With HSE06@PBE, we obtain for Sn2Pt2S7Se (space group Cm, no. 8) a calculated min. direct gap of 1.822 eV. With DFT (PBE), we obtain for CdZnTe2 (space group P3m1, no. 156) a calculated min. direct gap of 0.661 eV. With DFT (PBE), we obtain for a 2D slab of Bi2ScIn3Sb2Te12 (+1.5% biaxial strain in its plane) a calculated min. direct gap of 0.192 eV. With GW (G0W0@PBE), we obtain for Ge4SSe3 (space group Pm) a calculated min. direct gap of 1.312 eV. Calculations on TiSiC2 (space group Cm) (at 6 GPa) with DFT (PBE) yield a calculated min. direct gap of 1.002 eV. With optB88-vdW, we obtain for GaAl4BN6 (space group P3m1) a calculated min. direct gap of 3.495 eV. Calculations on defect chalcopyrite zinc gallium sulfide with HSE06@PBE yield a calculated min. direct gap of 3.469 eV. Calculations on Cs3AuSe (space group P6_3/mmc, no. 194) with HSE06@PBE yield a calculated min. direct gap of 2.656 eV. With HSE06@PBE, we obtain for Zn8S3Se3Te2 (space group P3m1) a calculated min. direct gap of 1.283 eV. Calculations on BaAl2ZrO6 (space group P4/mmm) with rSCAN yield a calculated min. direct gap of 2.531 eV. With vdW-DF, we obtain for ZrTi3O8 (space group Cmmm) (-0.8% biaxial strain in the (010) plane) a calculated min. direct gap of 2.041 eV. With HSE06@PBE, we obtain for indium monobromide (InBr) (space group Cmcm, no. 63) (at 4.5 GPa) a calculated min. direct gap of 1.261 eV. In experiments on InBr (Cmcm) at ambient pressure, the smallest direct gap is 2.33 eV (2 K, polarised reflection). With DFT (PBE), we obtain for SnGeSSe3 (space group P3m1, no. 156) (remark: doubtful: the gap is so narrow that the bands may be crossed or inverted) a calculated min. direct gap of 0.537 eV. Calculations on Cd3ZnTe2Se2 (space group Cmm2, no. 35) (+1.5% uniaxial strain along [010], other dimensions held) with B3LYP yield a calculated min. direct gap of 1.819 eV. With GW (G0W0@PBE), we obtain for aluminum orthotantalate (AlTaO4) (space group P-4m2, no. 115) a calculated min. direct gap of 4.634 eV. Calculations on Hf3ZrO8 (space group P-4m2, no. 115) with HSE06@PBE yield a calculated min. direct gap of 6.396 eV.